First-principles data

CaPbTi2O6 (space group Amm2) was studied in HSE06, where its calculated widest DOS gap near the Fermi level E$_{F}$ equals 3.860 eV and its calculated HOMO-LUMO energy gap ΔE$_{HL}$ equals 3.860 eV. Within r²SCAN+D3(BJ)-ATM, a neutral missing cadmium atom (site 1 of 2) in Mg$_{3}$Cd$_{2}$ZnSe$_{6}$ (space group P3m1) (48-atom cell) is found to have a calculated widest DOS gap near the Fermi level E$_{F}$ of 1.809 eV and a calculated HOMO-LUMO energy gap ΔE$_{HL}$ of 0.000 eV. Within MGGAC, rutile stannic oxide is found to have a calculated widest DOS gap near the Fermi level E$_{F}$ of 2.312 eV and a calculated HOMO-LUMO energy gap ΔE$_{HL}$ of 2.312 eV. As measured, it has a band gap of 3.47 eV (298 K). Within HSE06, carbon-site boron in BeCN$_{2}$ (space group I-4m2) (1 in 9) is found to have a calculated widest DOS gap near the Fermi level E$_{F}$ of 4.744 eV and a calculated HOMO-LUMO energy gap ΔE$_{HL}$ of 0.000 eV. Within HSE06, a neutral missing sulfur atom (site 4 of 4) in KLaGeS$_{4}$ (space group P2$_{1}$) (28-atom cell) is found to have a calculated widest DOS gap near the Fermi level E$_{F}$ of 3.168 eV and a calculated HOMO-LUMO energy gap ΔE$_{HL}$ of 3.168 eV. Experiment gives undoped KLaGeS4 (monoclinic, P21) a band gap of 3.4 eV. A tin atom occupying a gallium lattice site in InGaAl₂P₄ (space group P222₁) (site fraction 1/4) was studied in GAM, where its calculated widest DOS gap near the Fermi level E$_{F}$ equals 1.677 eV and its calculated HOMO-LUMO energy gap ΔE$_{HL}$ equals 0.000 eV. Oxygen-site phosphorus (3-fold site) in fergusonite yttrium orthoniobate (1 in 16) was studied in HSE06, where its calculated widest DOS gap near the Fermi level E$_{F}$ equals 1.435 eV, its calculated HOMO-LUMO energy gap ΔE$_{HL}$ equals 1.435 eV, its net spin magnetic moment per cell equals 1 Bohr magnetons and its highest spin magnetic moment among all atomic sites equals 0.441 Bohr magnetons. In the lab, undoped YNbO4 (C2/c) shows a band gap of 4.4 eV (transmittance). Selenium-site cadmium (site 1 of 2) in beta-selenium(IV) oxide (1 in 16) was studied in HISS, where its calculated widest DOS gap near the Fermi level E$_{F}$ equals 4.784 eV and its calculated HOMO-LUMO energy gap ΔE$_{HL}$ equals 4.784 eV. Within r²SCAN0, chromium-site tin in Na$_{2}$ScCrO$_{4}$ (space group P2/m) (1 in 4) is found to have a calculated widest DOS gap near the Fermi level E$_{F}$ of 3.349 eV, a calculated HOMO-LUMO energy gap ΔE$_{HL}$ of 1.753 eV, a net spin magnetic moment per cell of 8 Bohr magnetons and a highest spin magnetic moment among all atomic sites of 2.663 Bohr magnetons. Within SOGGA, a neutral O vacancy (site 2 of 4) in Mg2ZnO3 (space group Cmmm) (48-atom cell) is found to have a calculated widest DOS gap near the Fermi level E$_{F}$ of 2.011 eV and a calculated HOMO-LUMO energy gap ΔE$_{HL}$ of 2.011 eV. Within r²SCAN, calcium-site hafnium (10-fold site) in Ca$_{3}$SiO (space group Imma) (1 in 18) is found to have a calculated widest DOS gap near the Fermi level E$_{F}$ of 0.202 eV. Measurements on undoped Ca3SiO (Imma) find a band gap of 0.87 eV (powder, diffuse reflectance). Within DSH, fluorine-site oxygen in lanthanum fluoride sulfide (space group Pnma) (1 in 8) (remark: doubtful) is found to have a calculated widest DOS gap near the Fermi level E$_{F}$ of 2.806 eV. Measurements on undoped LaSF (P4/nmm) find an optical gap of 2.8 eV (at an unstated temperature). Mercury-site lead in stannite Cu$_{2}$HgSnS$_{4}$ (1 in 4) was studied in HSE06, where its calculated widest DOS gap near the Fermi level E$_{F}$ equals 0.680 eV and its calculated HOMO-LUMO energy gap ΔE$_{HL}$ equals 0.680 eV. Measurements on undoped Cu2HgSnS4 (I-42m) find a band gap of 0.9 eV (powder, diffuse reflectance). Within PBEsol, silicon-site copper (site 2 of 2) in kyanite (Al$_{2}$SiO$_{5}$) (space group P-1) (1 in 8) (remark: doubtful: the cell isn't fully relaxed) is found to have a calculated widest DOS gap near the Fermi level E$_{F}$ of 4.472 eV and a calculated HOMO-LUMO energy gap ΔE$_{HL}$ of 0.300 eV. In the lab, undoped Al2SiO5 (kyanite, P-1) shows a band gap of 9.4 eV (300 K, normal-incidence specular reflectance). Nitrogen-site carbon (site 3 of 4) in In$_{4}$Al$_{3}$N$_{7}$ (space group I-4m2) (7.14% C) was studied in HSE06, where its calculated widest DOS gap near the Fermi level E$_{F}$ equals 0.909 eV and its calculated HOMO-LUMO energy gap ΔE$_{HL}$ equals 0.000 eV. Oxygen-site phosphorus (site 2 of 3) in ScAu$_{3}$O$_{6}$ (space group P-1) (16.7% P) was studied in HSE06, where its calculated widest DOS gap near the Fermi level E$_{F}$ equals 2.215 eV and its calculated HOMO-LUMO energy gap ΔE$_{HL}$ equals 0.000 eV. A neutral missing arsenic atom in BaTiAs$_{2}$O$_{8}$ (space group C2/m) (36-atom cell) was studied in HSE06, where its calculated widest DOS gap near the Fermi level E$_{F}$ equals 3.186 eV, its calculated HOMO-LUMO energy gap ΔE$_{HL}$ equals 3.186 eV, its net spin magnetic moment per cell equals 1 Bohr magnetons and its highest spin magnetic moment among all atomic sites equals 0.318 Bohr magnetons. Ni substituting for Mn in Mg3MnO4 (space group Cmmm) (1 in 8) was studied in r²SCAN+rVV10, where its calculated widest DOS gap near the Fermi level E$_{F}$ equals 1.549 eV and its calculated HOMO-LUMO energy gap ΔE$_{HL}$ equals 1.549 eV. Within HSE06, P substituting for S in AgCuHgGeS4 (space group I-4) (1 in 16) is found to have a calculated widest DOS gap near the Fermi level E$_{F}$ of 0.725 eV and a calculated HOMO-LUMO energy gap ΔE$_{HL}$ of 0.000 eV. Within PBEsol+D3(BJ), a neutral Li interstitial in Ga7P4AsSb2 (space group Cm) (28-atom cell) is found to have a calculated widest DOS gap near the Fermi level E$_{F}$ of 0.389 eV and a calculated HOMO-LUMO energy gap ΔE$_{HL}$ of 0.000 eV. Ta substituting for Sn in CaSnO3 (space group R-3) (1 in 6) was studied in rev-vdW-DF2, where its calculated widest DOS gap near the Fermi level E$_{F}$ equals 2.753 eV and its calculated HOMO-LUMO energy gap ΔE$_{HL}$ equals 0.000 eV. As measured, undoped CaSnO3 (R-3) has a band gap of 4.4 eV (powder, optical absorption). Within GW (G0W0 from r²SCAN), a neutral missing oxygen atom (site 2 of 6) in In$_{2}$CrMnO$_{6}$ (space group P1) (30-atom cell) is found to have a calculated widest DOS gap near the Fermi level E$_{F}$ of 0.927 eV and a calculated HOMO-LUMO energy gap ΔE$_{HL}$ of 0.927 eV. Within WC, a neutral W vacancy (site 2 of 2) in CuInW2O8 (space group P2) (24-atom cell) (remark: doubtful: the moment doesn't fit the electron count, so bands are partly filled on this k-mesh) is found to have a calculated widest DOS gap near the Fermi level E$_{F}$ of 2.068 eV and a calculated HOMO-LUMO energy gap ΔE$_{HL}$ of 0.000 eV. CrPO$_{4}$F (space group C2/c) was studied in CAM-B3LYP (remark: doubtful), where its calculated widest DOS gap near the Fermi level E$_{F}$ equals 4.663 eV.